Computed values

crystal  symmetry  system  theory  calculated bandgap [eV]  measured
ordered Hf0.5Ti0.5O2  I-4m2, #119  under biaxial strain of +1.5% in the (110) plane, other dimensions fixed  RPBE  2.12  Hf0.5Ti0.5O2 (orthorhombic, Pbcn): optical gap 3.42 eV (film, annealed, indirect allowed transition, XPS Hf:Ti 0.38:0.62, optical absorption)
GaSc3O6  R3, #146  -2% (0001) biaxial strain  r2SCAN+rVV10  4.90  -
GaAl4BN6  P3m1, #156  -  optB88-vdW  3.50  -
ordered Ge0.5Si0.5O2  Cmmm, #65  uniaxially strained by +2% along [010]  GW (G0W0 from PBEsol)  4.87  -
TiO2  Fd-3m  -  GW (G0W0 from PBE)  5.45  TiO2 (phase not stated): band gap 3.0 eV (298 K)
ordered In0.4Ga0.6P0.6As0.4  Cm, #8  under biaxial strain of -2.25% in the (100) plane, other dimensions fixed  HSE06@PBE  1.44  -
MnSO4  Cmcm, #63  FM  AM05  1.33  -
HfO2  P42/mnm, #136  same cell size and shape as IrO2  GGA-PBEsol  4.45  unstrained HfO2 (phase not stated): band gap 5.65 eV (300 K)
SnGeSSe  -  sheet, -1% uniaxial strain along a shortest lattice vector  HSE06@PBE  1.16  -
Cd2ZnSe3  I-4m2, #119  -  RPBE  0.69  Cd2ZnSe3 (alloy, P63mc): band gap 1.99 eV (295 K, photoluminescence)
ordered LiTa0.5Nb0.5O3  R-3, #148  uniaxially strained by +1.6% along [0001]  optB88-vdW  2.94  -
LiBO2  P21/c  -  WC  5.65  optical gap 7.56 eV (vacuum-UV transmission cutoff)
Co2RuSi  Fm-3m, #225  -  DFT-LDA  0.00  -
HfZr2NbO8  Pmm2, #25  uniaxially strained by -3% along [100]  SCAN  0.00  -
ordered Ge0.25Si0.75C  Pmm2, #25  at p = 2 GPa  DFT-LDA  0.00  -
LiGaO2  P4/mmm, #123  under uniaxial strain of +1.6% in the [001] direction, other dimensions fixed  GW (G0W0 from PBEsol)  3.13  unstrained LiGaO2 (Pna21): band gap 5.2 eV